Computed values

Task: estimate the DFT-r2SCAN result for MoPt$_3$ (Pm$\bar{3}$m) (+1.5% (001) biaxial strain) (remark: doubtful).
Answer: average v$_F$ 3.699 10⁵ m/s

Q: What does DFT-PBEsol give for hcp Li (P63/mmc)?
A: The average v$_F$ is 7.655 10⁵ m/s, the Hill shear modulus is 5.73 GPa, the modulus of elasticity (Hill average) is 15.08 GPa, the elastic tensor component C$_{11}$ is 23.23 GPa, the elastic tensor component C$_{12}$ is 13.49 GPa and the elastic tensor component C$_{13}$ is 4.46 GPa.
When Li (Im-3m) is measured, the shear modulus is 2.83 GPa (acoustic pulse-echo). When Li (bcc, Im-3m) is measured, the Young's modulus is 11.47 GPa (83 K).

Task: estimate the GW (G₀W₀@PBE) result for MoZrN2 (P-6m2) (remark: doubtful).
Answer: average v$_F$ 2.218 10⁵ m/s

Task: estimate the DFT-HSE06 result for AgSbTe2 (Cmmm) (remark: doubtful).
Answer: average v$_F$ 9.237 10⁵ m/s

Task: estimate the DFT (LDA) result for InPb$_2$ (I4/mmm) (remark: doubtful).
Answer: average v$_F$ 11.70 10⁵ m/s

Task: estimate the rev-vdW-DF2 result for TiSiC$_2$ (Pmm2) (remark: doubtful).
Answer: average v$_F$ 4.646 10⁵ m/s

Task: estimate the DFT (LDA) result for In$_2$BiS (R$\bar{3}$m) (remark: doubtful).
Answer: average v$_F$ 7.860 10⁵ m/s

Task: estimate the LDA (VWN) result for aluminium (P6/mmm) (remark: doubtful).
Answer: average v$_F$ 13.76 10⁵ m/s

Task: estimate the TPSS result for ω-titanium (under uniaxial strain of +1% in the [0001] direction, other dimensions fixed).
Answer: average v$_F$ 2.234 10⁵ m/s, strain-induced change in total energy 0.701 meV atom⁻¹ and uniaxial stress σ (positive in tension) 2.604 GPa

Q: What does DFT-r2SCAN give for AlGa2 (I4/mmm) (on the lattice of InGa2) (remark: doubtful)?
A: The average v$_F$ is 11.12 10⁵ m/s.

Task: estimate the DFT-PBEsol result for CoAg$_2$Cu (P4/mmm) (remark: doubtful).
Answer: average v$_F$ 3.016 10⁵ m/s and spin polarisation of the electronic states near the Fermi level -69.55 %

Task: estimate the DFT-PBEsol result for Ni2CoSn (F-43m).
Answer: average v$_F$ 1.847 10⁵ m/s, spin polarisation of the electronic states near the Fermi level -46.56 % and maximum local spin moment 0.571 Bohr magnetons

Q: What does LAK give for AgCu (P4/mmm) (under uniaxial strain of +1% in the [100] direction) (remark: doubtful)?
A: The average v$_F$ is 12.66 10⁵ m/s.

Q: What does DFT (LDA) give for Cu$_3$Li (Pm$\bar{3}$m) (remark: doubtful)?
A: The average v$_F$ is 7.784 10⁵ m/s.

Q: What does PBEsol+SOC give for In2AsP (P4/mmm) (+1.5% shear strain between [001] and [110]) (remark: doubtful)?
A: The average v$_F$ is 6.594 10⁵ m/s.

Q: What does DFT-r2SCAN give for MgGa$_2$ (I4/mmm) (remark: doubtful)?
A: The average v$_F$ is 11.48 10⁵ m/s.